Task: estimate the r²SCAN result for Ca5CAs2 in No. 55.
Answer: E_form -0.85 eV/atom

Task: estimate the r²SCAN result for NbSiO4 in No. 141.
Answer: E_form -2.81 eV/atom

Measurements on MoB (I41/amd) find a formation enthalpy of -104 kJ/mol, or -0.538 eV per atom (at 298 K).
Q: What does r²SCAN give for β-molybdenum monoboride in No. 63?
A: The E_form is -0.51 eV/atom.

Q: What does r2SCAN+rVV10 give for LaMg2MnGaP4 in No. 62?
A: The E_form is -0.84 eV/atom.

Q: What does r²SCAN give for InAl3O6 in Pca21?
A: The E_form is -2.90 eV/atom.

Task: estimate the r²SCAN result for Sr3IrO5 in No. 4.
Answer: E_form -2.32 eV/atom

Q: What does r²SCAN give for Ti2MoTe4 in C2/m?
A: The E_form is -0.58 eV/atom.

Task: estimate the r2SCAN+rVV10 result for Tl4ScOsO4F4 in No. 65.
Answer: E_form -2.02 eV/atom

Q: What does r2SCAN+rVV10 give for Sr2ZrSe4 in No. 55?
A: The E_form is -2.00 eV/atom.

Q: What does r²SCAN give for Ti2Mo3Al5 in No. 12?
A: The E_form is -0.33 eV/atom.

Task: estimate the r²SCAN result for CdTiN2 in No. 33.
Answer: E_form -0.87 eV/atom

As measured, LiBH4 (Pnma) has a formation enthalpy of -45 kcal/mol (298 K).
Q: What does r²SCAN give for o-lithium tetrahydridoborate?
A: The E_form is -0.37 eV/atom.

Q: What does r²SCAN give for Ag3B2 in No. 123?
A: The E_form is 0.39 eV/atom.

Task: estimate the r²SCAN result for ZrMo2O5 in No. 15.
Answer: E_form -2.40 eV/atom

Q: What does r²SCAN give for Rh2Sn6Ge in No. 164?
A: The E_form is -0.25 eV/atom.

When ZrTiO4 (alloy, Pbcn) is measured, the formation enthalpy is -2024 kJ/mol (298 K, oxide-melt solution calorimetry).
Task: estimate the r²SCAN result for ordered Zr0.5Ti0.5O2 in No. 12.
Answer: E_form -3.49 eV/atom

Q: What does r²SCAN give for Sr5ZnSb4 in No. 146 (NM calculation)?
A: The E_form is -1.12 eV/atom.

Q: What does r²SCAN give for Ti2W3B6 in No. 109?
A: The E_form is -0.73 eV/atom.

Task: estimate the r²SCAN result for NdCo2In in No. 51.
Answer: E_form -0.24 eV/atom

Q: What does r2SCAN+U give for CoNbF6 in No. 139?
A: The E_form is -2.85 eV/atom.

Task: estimate the r²SCAN result for Ti2FeCoSi in No. 129.
Answer: E_form -0.27 eV/atom

Task: estimate the r2SCAN+U result for Ru2VO6 in Pnnm.
Answer: E_form -1.66 eV/atom

Q: What does r2SCAN+rVV10 give for PtWSe3 in No. 143?
A: The E_form is -0.47 eV/atom.

Q: What does r²SCAN give for CrTh2N3 in Immm?
A: The E_form is -1.61 eV/atom.

Experimentally, Al2S3 (P61) has a formation enthalpy of -172.9 kcal/mol (298 K, combustion microbomb calorimetry).
Q: What does r2SCAN+rVV10 give for dialuminum trisulfide in No. 12 (NM calculation)?
A: The E_form is -1.23 eV/atom.

Task: estimate the r²SCAN result for Mn2RhIr in No. 123.
Answer: E_form -0.44 eV/atom

Task: estimate the r2SCAN+U result for Li6MnO4 in Pnma.
Answer: E_form -1.99 eV/atom

Task: estimate the r²SCAN result for InGe3N5 in Cc.
Answer: E_form -0.02 eV/atom

Q: What does r2SCAN+rVV10 give for In2TeSe2 in No. 109?
A: The E_form is -0.58 eV/atom.

Task: estimate the r2SCAN+rVV10 result for Nb3InBi in No. 187.
Answer: E_form 0.12 eV/atom

Q: What does GGA-PBEsol give for MgHfZn2 in No. 59?
A: The E_form is -0.14 eV/atom.

Q: What does r2SCAN+U+rVV10 give for TiN2O6 in No. 1?
A: The E_form is -1.25 eV/atom.